Q: What does r²SCAN+rVV10 give for (H3O)2KAl3F12 (R-3m)?
A: The volume is 12.6 Å³ per atom.

Q: What does r²SCAN+rVV10 give for Tl3CdSbO5 (P-1)?
A: The volume is 18.5 Å³ per atom.

Q: What does r²SCAN+rVV10 give for K2NaCo(CN)6 (Fm-3m) (no spin)?
A: The volume is 19.4 Å³ per atom.
As measured, K2NaCo(CN)6 (P21/c) has a volume of 17.07 Å³/atom (296 K, diffraction).

Task: estimate the DFT-r2SCAN result for rhombohedral ScCr(BO$_{3}$)$_{2}$ (No. 148).
Answer: volume 9.3 Å³ per atom

Task: estimate the DFT-r2SCAN result for Ag3Pd3O8 (R-3m).
Answer: volume 12.8 Å³ per atom

Task: estimate the PBE0 result for tetragonal AcNbO$_{4}$ (No. 88).
Answer: volume 15.2 Å³ per atom

Task: estimate the PBE+D3 result for (C3N3Cl3)(Cl2)3 (R3).
Answer: volume 26.0 Å³ per atom

Q: What does r²SCAN+U give for trigonal VO$_{2}$F (No. 144)?
A: The volume is 12.0 Å³ per atom.

Task: estimate the DFT-PBE result for cubic Hf$_{4}$Os$_{7}$Sb$_{6}$ (No. 229).
Answer: volume 18.5 Å³ per atom

Q: What does DFT-r2SCAN give for Hf2CoP (P21/m)?
A: The volume is 16.0 Å³ per atom.

Q: What does DFT-r2SCAN give for NaAuCO3 (C2/c)?
A: The volume is 13.6 Å³ per atom.

Q: What does DFT-r2SCAN give for rhombohedral Sr$_{3}$Ho$_{4}$O$_{9}$ (No. 155)?
A: The volume is 15.9 Å³ per atom.

Task: estimate the r²SCAN+rVV10 result for monoclinic Se$_{18}$Br$_{2}$ (No. 5).
Answer: volume 27.5 Å³ per atom

Task: estimate the DFT-PBE result for tetragonal BaCrCl$_{4}$ (No. 88).
Answer: volume 29.6 Å³ per atom

Task: estimate the DFT-PBE result for orthorhombic SmAlO$_{3}$ (No. 62).
Answer: volume 10.8 Å³ per atom
Experiment gives it a volume of 10.46 Å³/atom (diffraction).

Q: What does r²SCAN+rVV10 give for monoclinic Al$_{3}$CrO$_{4}$(OH)$_{4}$ (No. 6)?
A: The volume is 7.2 Å³ per atom.

Task: estimate the DFT-r2SCAN result for LiCoCl3 (R3c).
Answer: volume 18.8 Å³ per atom

Q: What does DFT-PBEsol give for orthorhombic PbSc$_{2}$O$_{4}$ (No. 63)?
A: The volume is 12.8 Å³ per atom.

Q: What does DFT-r2SCAN give for ReCoIr4 (Amm2)?
A: The volume is 13.8 Å³ per atom.

Task: estimate the DFT-PBE result for rhombohedral Mn$_{2}$CrSbO$_{6}$ (No. 146).
Answer: volume 11.5 Å³ per atom
As measured, Mn2CrSbO6 (P21/c) has a volume of 10.63 Å³/atom (300 K, diffraction).

Task: estimate the DFT-PBE result for ThCrH8 (Amm2).
Answer: volume 7.4 Å³ per atom

Task: estimate the r²SCAN+rVV10 result for orthorhombic BaTiSe$_{3}$ (No. 36).
Answer: volume 25.8 Å³ per atom

Task: estimate the DFT-r2SCAN result for monoclinic LiCrMoCl$_{7}$ (No. 5).
Answer: volume 22.4 Å³ per atom

Q: What does r²SCAN+U+rVV10 give for monoclinic LiCo$_{2}$O$_{4}$ (No. 10)?
A: The volume is 9.1 Å³ per atom.

Q: What does DFT-r2SCAN give for GdBCO (Ba$_{2}$GdCu$_{3}$O$_{7}$)?
A: The volume is 13.3 Å³ per atom.

Q: What does r²SCAN+rVV10 give for orthorhombic Gd$_{4}$BiO$_{4}$Br (No. 65)?
A: The volume is 19.5 Å³ per atom.

Q: What does DFT-r2SCAN give for tetragonal ScRu$_{2}$Si$_{2}$ (No. 139)?
A: The volume is 15.7 Å³ per atom.

Task: estimate the DFT-r2SCAN result for AgBiO2 (C2/m).
Answer: volume 18.5 Å³ per atom

Q: What does HSE06+D3 give for orthorhombic As$_{2}$Se$_{2}$S (No. 31)?
A: The volume is 23.7 Å³ per atom.

Q: What does DFT-PBE give for monoclinic BaIn$_{2}$Sn$_{4}$ (No. 9)?
A: The volume is 36.3 Å³ per atom.

Task: estimate the r²SCAN+rVV10 result for tetragonal LaYbSb (No. 139).
Answer: volume 30.9 Å³ per atom

Task: estimate the DFT-r2SCAN result for orthorhombic RbSCN (No. 57).
Answer: volume 23.4 Å³ per atom